* Al2CS in No. 115: PET-OMAD-S+D3(BJ) (machine-learned potential) volume per atom 14.8 Å3/atom
* W2TiCr3 in No. 38: HSE06 volume per atom 13.5 Å3/atom
* TiO2-II in No. 60: SevenNet-0 (machine-learned potential) volume per atom 10.5 Å3/atom; vs measured: TiO2 (P42/mnm): volume 10.41 Å³/atom (diffraction)
* Y2FeZnC in No. 123: optB86b-vdW density of states N(E) averaged over approximately EF ± 0.2 eV 0.419 states/eV per atom
* Y2Ga2AlAs5 in No. 160: HSE06 ΔEf -0.68 eV per atom
* B5PAsSb3 in R3m, +1.5% biaxial strain in the (10-10) plane: PBEsol volume per atom 16.1 Å3/atom
* Rb2KI3 in No. 164: PBEsol ΔEf -1.63 eV per atom
* Ga3AlAs3Sb in Amm2: HSE06 speed of sound (longitudinal, polycrystalline) 5.011 km/s, speed of sound (shear waves, polycrystal) 2.938 km/s, Debye temperature from elastic wave velocities 334.4 K
* TiHg2Cu3 in P-3m1: PBEsol second-order elastic constant C33 205.8 GPa, second-order elastic constant C44 25.41 GPa, Poisson's ratio νH in the Hill approximation 0.405, speed of sound (longitudinal, polycrystalline) 3.720 km/s, speed of sound (shear waves, polycrystal) 1.488 km/s, Debye temperature from elastic wave velocities 203.7 K
* MgGa2SiN4 in Pmm2, on the lattice of MgGa2GeN4: r2SCAN average nearest-neighbor distance 1.845 Å, Si-site bond length averaged over the 4 nearest neighbours 1.811 Å
* GeSiC in No. 44, -3% [100] uniaxial strain: PBEsol (remark: without LO-TO splitting) ω_max(Γ) 707 cm^-1
* Pb2SeS in No. 12: PET-OMAD-S (machine-learned potential) modulus of rigidity (Hill average) 23.61 GPa, Young's modulus (Voigt–Reuss–Hill average) 61.21 GPa, max. Γ phonon freq. (computed cell) 193.8 cm^-1, Poisson's ratio νH in the Hill approximation 0.296, speed of sound (longitudinal, polycrystalline) 3.181 km/s, speed of sound (shear waves, polycrystal) 1.711 km/s
* Os2O5 in No. 12: TM ΔEf -0.77 eV per atom
* Sc2TiRh3 in No. 65: r2SCAN density of states N(E) averaged over approximately EF ± 0.2 eV 0.705 states/eV per atom
* Sr3CaN4H2 in No. 1: r2SCAN density ρ 3.499 g cm⁻³, average nearest-neighbor distance 1.963 Å, a-axis length 4.203 Å, lattice constant b 6.478 Å, cell length c 6.823 Å, average nearest-neighbor distance around Sr (CN = 7) 2.600 Å
* SrPtZn2 in R3m: vdW-DF density of states N(E) averaged over approximately EF ± 0.2 eV 0.466 states/eV per atom, mean magnitude of the group velocity on the Fermi surface 6.354 10⁵ m/s, Drude plasma energy ħω_p averaged over directions 5.404 eV, basal-plane Drude plasma energy ħω_p 6.159 eV, orientation-averaged ρλ product 13.31 10⁻¹⁶ Ω m², ρ0λ within the basal plane 11.03 10⁻¹⁶ Ω m²
* Y2Co2Cu in No. 71: HSEsol net magnetic moment μ 0.38 μ_B/atom
* MoSbBi in I4/mmm, at 2 GPa: vdW-DF-cx (remark: doubtful) density of states N(E) averaged over approximately EF ± 0.2 eV 0.580 states/eV per atom
* SrMg2Zn2Ga2 in No. 166: PBEsol ΔEf -0.28 eV per atom
* Ti6Ru2ZnCd3 in No. 107: r2SCAN density of states N(E) averaged over approximately EF ± 0.4 eV 0.801 states/eV per atom, modulus of rigidity (Hill average) 53.45 GPa, Young's modulus (Voigt–Reuss–Hill average) 141.4 GPa, max. Γ phonon freq. (computed cell) 292.6 cm^-1, formation energy referenced to the P4/mmm phases of Ti3RuZn2 and Ti3RuCd2 34.25 meV per atom, Poisson's ratio νH in the Hill approximation 0.323
* GaAl4As5 in No. 119: HSEsol calculated Eg^dir 2.066 eV
* CsNO2 in Amm2: PBEsol Debye temperature from elastic wave velocities 164.4 K
* Ca3La3Al2GaSi3 in No. 5: r2SCAN density of states N(E) averaged over approximately EF ± 0.4 eV 0.499 states/eV per atom, max. Γ phonon freq. (computed cell) 334.7 cm^-1, formation energy referenced to the Amm2 phases of CaLaGaSi and CaLaAlSi 0.986 meV per atom
* Nb8Hf in No. 139: GFN1-xTB (tight binding) (remark: without LO-TO splitting) ω_max(Γ) 197 cm^-1
* PtSnSeS2 in No. 12, (010) biaxial strain, ε = -0.75%: r2SCAN calculated Eg^dir 1.376 eV
* Cd3Hg3S4Te2 in No. 156: r2SCAN volume per atom 28.7 Å3/atom
* CaCuTeF in P4/nmm, +0.75% biaxial strain in the (001) plane: r²SCANh volume per atom 19.0 Å3/atom
* O3-CoO2: r2SCAN calculated VBM–CBM gap 0.00 eV
* Be2HgZnSe4 in No. 8: r2SCAN lowest zone-centre optic mode frequency (negative when imaginary) 28.52 cm^-1
* MgCd2Se3 in No. 9: PBEsol calculated Eg^dir 1.139 eV
* KNaNb2O6 in Pm, -2.25% biaxial strain in the (001) plane, other dimensions held: SevenNet-0 (machine-learned potential) (remark: doubtful) E_strain 12.45 meV per atom, average in-plane stress (σxx + σyy)/2 (tensile > 0) -6.935 GPa
* VNi6Bi in No. 123: PBEsol lowest zone-centre optic mode frequency (negative when imaginary) 60.74 cm^-1